Calculated properties

Formula, Space group, Functional, Result, experimental value
Ba1 Bi1 Ga1, P-3m1, r2SCAN with spin-orbit coupling, "E_inv (r2SCAN, negative for inverted bands) -0.62 eV", -
Zr3Ru3GeAs2, P-62m, r2SCAN, cell volume per atom 16.4 Å³ per atom, -
delafossite AgScO2, -, "r2SCAN, of the electrons alone, at long wavelengths", index of refraction 2.318; optical birefringence 0.090, -
As1 Te1 Y2, R-3m, "phonons alone in r2SCAN, at 300 K", "electron λ_mfp (300 K, r2SCAN) 8.4 nm", -
Bi2 Ca1, Cmcm, r2SCAN+rVV10, width of the spectral range with hyperbolic behavior 0.46 eV; C* (CIE L*C*h) 5; L* value 80; redness (a*) 5; b* 1; smallest principal value of ħω_p 1.81 eV, -
Hg3 I2 Te2, I2_13, r2SCAN+rVV10, magnetic moment per atom 0.00 Bohr magnetons per atom, -
K1 Na2 Se4 Ta1, I-42m, r2SCAN, cell volume per atom 30.9 Å³ per atom, -
Au2 Be2 Sr1, I4/mmm, r2SCAN, mass per unit volume 8.99 g cm⁻³; cohesive energy (E_coh) 3.60 eV per atom; density of states at the Fermi energy 0.389 per eV per atom, -
Cd3PI3, Pm, r2SCAN+rVV10, mass per unit volume 5.02 g cm⁻³; E_hull (compound itself excluded from the hull) 12 meV per atom; cohesive energy (E_coh) 2.20 eV per atom, -
YbAuCd, P-62m, r2SCAN, cell volume per atom 22.9 Å³ per atom, YbAuCd (Pnma): volume 23.12 Å³/atom (diffraction)
Ba1 I1 Te1, P2_1/c, r2SCAN+rVV10 with independent particles and HSE06's gap, high-frequency dielectric constant ε∞ in the independent-particle approximation 8.11; spread of the absorption onset energy E_onset between polarisations 1.29 eV; photovoltaic efficiency limit for an absorber thickness of 500 nm 19.4 %; α at λ = 589 nm 39.15 per μm, -
ordered Ga0.5Al0.5S, C2/m, r2SCAN, enthalpy of formation -0.80 eV per atom, -